Within DFT-PBE, YTaMo₄ (F-43m) is found to have a volume of 18.5 Å³ per atom.

Within MACE-MPA-0 (machine-learned potential), Ba₂SrZr₂SnO₉ (Cmmm) is found to have a volume of 14.9 Å³ per atom.

As measured, TaNO (C2/m) has a volume of 13.51 Å³/atom (diffraction). gamma-TaNO was studied in vdW-DF-cx, where its volume equals 13.5 Å³ per atom.

Cd₃STe₂ (Cm) was studied in DFT (r2SCAN), where its volume equals 31.7 Å³ per atom.

Na₂LiAg₂F₅ (Imm2) was studied in SevenNet-0 (machine-learned potential), where its volume equals 13.6 Å³ per atom.

CaCuP (P6₃/mmc) was studied in DFT-PBEsol, where its volume equals 17.8 Å³ per atom.

Within PET-MAD-S 1.6 (machine-learned potential), NbMoSi₃C₅ (Cm) is found to have a volume of 11.6 Å³ per atom.

In the lab, Ni (Fm-3m) shows a volume of 10.94 Å³/atom (293 K, diffraction). Within DFT-PBE, nickel (Fm-3m) is found to have a volume of 10.9 Å³ per atom.

Nb₂MnSi₆ (C222) was studied in MACE-MPA-0 (machine-learned potential), where its volume equals 13.8 Å³ per atom.

YIn₃Al₄O₁₂ (R3) was studied in MACE-MPA-0 (machine-learned potential), where its volume equals 11.1 Å³ per atom.

Within EAM (force field), MgAg2Al (Fm-3m) is found to have a volume of 18.6 Å³ per atom.

In the lab, Sc2Si2O7 (C2/m) shows a volume of 11.47 Å³/atom (diffraction). thortveitite (scandium disilicate) was studied in DFT-PBE, where its volume equals 11.8 Å³ per atom.

Experimentally, NbS2Cl2 (C2/m) has a volume of 21.75 Å³/atom (diffraction). NbS₂Cl₂ (C2/m) was studied in PET-OMAD-S+D3(BJ) (machine-learned potential), where its volume equals 19.8 Å³ per atom.

When InSb (F-43m) is measured, the volume is 33.85 Å³/atom (diffraction). zinc-blende indium(III) antimonide was studied in MACE-MPA-0 (machine-learned potential), where its volume equals 36.1 Å³ per atom.

InAlSbAs (P3m1) was studied in PET-OMat-S+D3(BJ) (machine-learned potential), where its volume equals 28.8 Å³ per atom.

Experimentally, RbSrCO3F (P-6m2) has a volume of 16.65 Å³/atom (293 K, diffraction). Within SevenNet-0 (machine-learned potential), RbSrCO3F (P-6m2) is found to have a volume of 17.3 Å³ per atom.

Within rev-vdW-DF2, HfTiSe2Te2 (Pm) is found to have a volume of 25.8 Å³ per atom.

Within PBE+D3(BJ), TiSeTe (P3m1) is found to have a volume of 23.0 Å³ per atom.

La₂OS₂ (Pnma) was studied in SevenNet-l3i5 (machine-learned potential), where its volume equals 23.3 Å³ per atom.

Within DFT-PBEsol, ordered SnS₁.₅Se₀.₅ (R-3m) is found to have a volume of 24.0 Å³ per atom.

LiMg₂Sn (Cm) was studied in DFT (LDA), where its volume equals 20.6 Å³ per atom.

Within DFT (r2SCAN), Sr₂ZrTiO₆ (I4/m) is found to have a volume of 12.9 Å³ per atom.

Lu₃YO₆ (Pm) was studied in SevenNet-l3i5+D3(BJ) (machine-learned potential), where its volume equals 12.7 Å³ per atom.

Within DFT-PBEsol, MgCdZnO₃ (P3m1) is found to have a volume of 13.2 Å³ per atom.

NaMoO₂ (R-3m) was studied in DFT-PBEsol, where its volume equals 10.2 Å³ per atom.

Within MACE-MPA-0 (machine-learned potential), Pb₃ZrSn₂O₉ (Cm) is found to have a volume of 14.7 Å³ per atom.

Within PET-MAD-S 1.6 (machine-learned potential), Ge2SnN4 (I-42d) is found to have a volume of 12.4 Å³ per atom.

Measurements on Rb2SbBr6 (I41/amd) find a volume of 34.54 Å³/atom (diffraction). Within DFT-PBEsol, Rb2SbBr6 (Fm-3m) is found to have a volume of 33.3 Å³ per atom.

Within DFT-PBEsol, Ni₂AsBi (P-6m2) is found to have a volume of 16.4 Å³ per atom.

AlV (P-6m2) was studied in PET-OMAD-S (machine-learned potential), where its volume equals 14.1 Å³ per atom.

Within DFT-PBEsol, ordered Al₀.₇₅Ga₀.₂₅P (P-43m) is found to have a volume of 20.4 Å³ per atom.

ZnCuF₄ (I4/mcm) was studied in SevenNet-0 (machine-learned potential), where its volume equals 11.1 Å³ per atom.